Formula & Symmetry & System & Theory & Remark & Result & measured \\
\hline
Ga$_2$KCsS$_4$ & I422 & - & r²SCAN & - & volume per atom 26.0 Å³ per atom & - \\
Sr$_4$OSe$_3$ & R$\bar{3}$m & - & r²SCAN & - & density 4.645 g/cm³; avg. NN distance r$_{NN}$ 2.969 Å; cell length a 4.224 Å; c 41.87 Å; avg. NN distance at the O site (6 neighbors) 2.790 Å & - \\
CaHgC$_4$N$_4$S$_4$ & I$\bar{4}$ & - & r²SCAN & - & calculated minimum direct band gap 2.732 eV & - \\
Zr2FeGe & P21/m & - & HSE & doubtful: it relaxed to a cell whose proportions differ from the given one's by over 8%; without LO-TO splitting & top zone-centre optical mode 254 cm^-1 & - \\
Pd$_4$Nb & I4/m & -1% biaxial strain in the (001) plane & HSE & - & calculated band gap 0.00 eV & - \\
VLi$_2$KO$_4$ & I$\bar{4}$2m & - & GGA-PBEsol & - & ε(0) 8.4 & - \\
GaRh$_2$BaAs & I4mm & -1% biaxial strain in the (100) plane & GGA-PBEsol & - & density of states within about 0.2 eV of the Fermi energy 0.309 states/eV per atom; ΔE vs. the undeformed cell 1.567 meV per atom; half-trace of the in-plane stress tensor (compression negative) -1.245 GPa & - \\
TaCdI4 & C2/m & - & HSE06+D3(BJ) & - & density of states within about 0.2 eV of the Fermi energy 0.528 states/eV per atom & - \\
ordered Si$_{0.5}$Ge$_{0.5}$ & P3m1 & at 6 GPa & GFN1-xTB (tight binding) & without LO-TO splitting & top zone-centre optical mode 375 cm^-1 & Si0.5Ge0.5 (diamond-type random alloy, Fd-3m): highest zone-centre phonon 490 cm⁻¹ (film, 300 K, Raman scattering) \\
Al$_2$Rh$_3$Y & P6/mmm & - & BEEF-vdW & - & E$_{form}$ -0.88 eV per atom & - \\
PbCa$_3$S$_4$ & P4/mmm & - & GGA-PBEsol & - & volume per atom 23.3 Å³ per atom & - \\
Pt$_2$ZnNb & P4/mmm & - & BLYP & doubtful: it includes the strain energy of another functional's geometry & excess enthalpy over a mechanical mixture of P4/mmm NbPt and P4/mmm ZnPt 231.5 meV per atom & - \\
La$_2$Y$_2$PSbBi$_2$ & P2/m & - & BEEF-vdW & - & E$_{form}$ -1.11 eV per atom & - \\
Pb$_6$S$_2$Se$_3$Te & P2/m & - & GGA-PBEsol & - & incompressibility 54 GPa & - \\
Mg2LaZn2 & I4/mmm & -3% biaxial strain in the (110) plane & HSE & - & density of states within about 0.2 eV of the Fermi energy 0.666 states/eV per atom; half-trace of the in-plane stress tensor (compression negative) -3.460 GPa & - \\
Sr$_4$SiGeO$_8$ & F222 & - & HISS & - & calculated band gap 6.31 eV & - \\
Hf$_3$SeS$_5$ & R3 & - & rVV10 & - & volume per atom 23.3 Å³ per atom & - \\
NaLuS2 & R-3m & +1.5% biaxial strain in the (0001) plane & rev-vdW-DF2 & - & ΔE vs. the undeformed cell 3.872 meV per atom; half-trace of the in-plane stress tensor (compression negative) 1.884 GPa & - \\
Sr2AsBr & R-3m & +1.2% biaxial strain in the (0001) plane & r²SCAN & - & ΔE vs. the undeformed cell 1.972 meV per atom; half-trace of the in-plane stress tensor (compression negative) 0.782 GPa & - \\
Ga$_2$Pd & Fm$\bar{3}$m & - & GGA-PBEsol & - & volume per atom 17.1 Å³ per atom & - \\
Zn3Cd2S2Te3 & Cm & - & MS1 & doubtful: it includes the strain energy of another functional's geometry & E$_{form}$ -0.52 eV per atom & - \\
YCaSbS & R3m & - & GGA-PBEsol & - & volume per atom 25.6 Å³ per atom & - \\
Y$_3$MgN & Pm$\bar{3}$m & +1.5% biaxial strain in the (001) plane & LDA (VWN) & doubtful: the average over energy may be far from the value at the Fermi level itself, and can even change the other way & density of states within about 0.2 eV of the Fermi energy 1.083 states/eV per atom & - \\
WS$_2$O & P6/mmm & - & r²SCAN & - & volume per atom 22.7 Å³ per atom & - \\